SCAN+rVV10 predicts that tantalum oxide (TaO2) [#164] has an atomic volume of 12 A^3/atom. Experimentally, TaO2 (I41/a) has a volume of 11.31 Å³/atom (diffraction).
PET-OMat-S (machine-learned potential) gives Ca4Zn4Si3Ge [#44] an atomic volume of 21 A^3/atom.
r2SCAN gives potassium copper arsenide (KCu2As2) [#139] an atomic volume of 19 A^3/atom.
r2SCAN gives In3Al2As3Sb2 [#160] an atomic volume of 29 A^3/atom.
SevenNet-l3i5 (machine-learned potential) predicts that the Mg-Hf compound Mg3Hf2 [#166] has an atomic volume of 23 A^3/atom.
r2SCAN gives AuIn2 [P4/nmm] an atomic volume of 23 A^3/atom. In experiments on AuIn2 (Fm-3m), the volume is 22.91 Å³/atom (diffraction).
MACE-MPA-0 (machine-learned potential) predicts that Cu3Au-type Pt3Sn (ε_biax = +0.5% in the (111) plane) has an atomic volume of 17 A^3/atom. In experiments on unstrained Pt3Sn (Pm-3m), the volume is 16.00 Å³/atom (diffraction).
rigid-ion Morse (force field) predicts that copper oxide (Cu2O) [#224] (uniaxial [110] strain of -1.5%) has an atomic volume of 13 A^3/atom. Experimentally, unstrained Cu2O (Pn-3m) has a volume of 12.96 Å³/atom (diffraction).
r2SCAN+D4 predicts that HgZn4Se2Te3 [R3m] has an atomic volume of 27 A^3/atom.
PET-OMAD-S (machine-learned potential) predicts that barium platinum arsenide (BaPt2As2) [#139] has an atomic volume of 21 A^3/atom.
rev-vdW-DF2 predicts that TaAl [P21/m] has an atomic volume of 17 A^3/atom.
HSE06 predicts that chromium tantalum carbide (Cr2Ta2C3) [#12] (ε_biax = +3% in the (010) plane) has an atomic volume of 11 A^3/atom.
r2SCAN+SOC predicts that Lu2AsBi [#166] (ε_biax = +1.2% in the (0001) plane) has an atomic volume of 26 A^3/atom.
HSEsol gives magnesium vanadium germanide (MgVGe) [#129] an atomic volume of 16 A^3/atom.
LDA predicts that ordered Ba0.5Ca0.5Te [#123] has an atomic volume of 36 A^3/atom.
r2SCAN+rVV10 gives YNi4Ga [Cmmm] an atomic volume of 14 A^3/atom.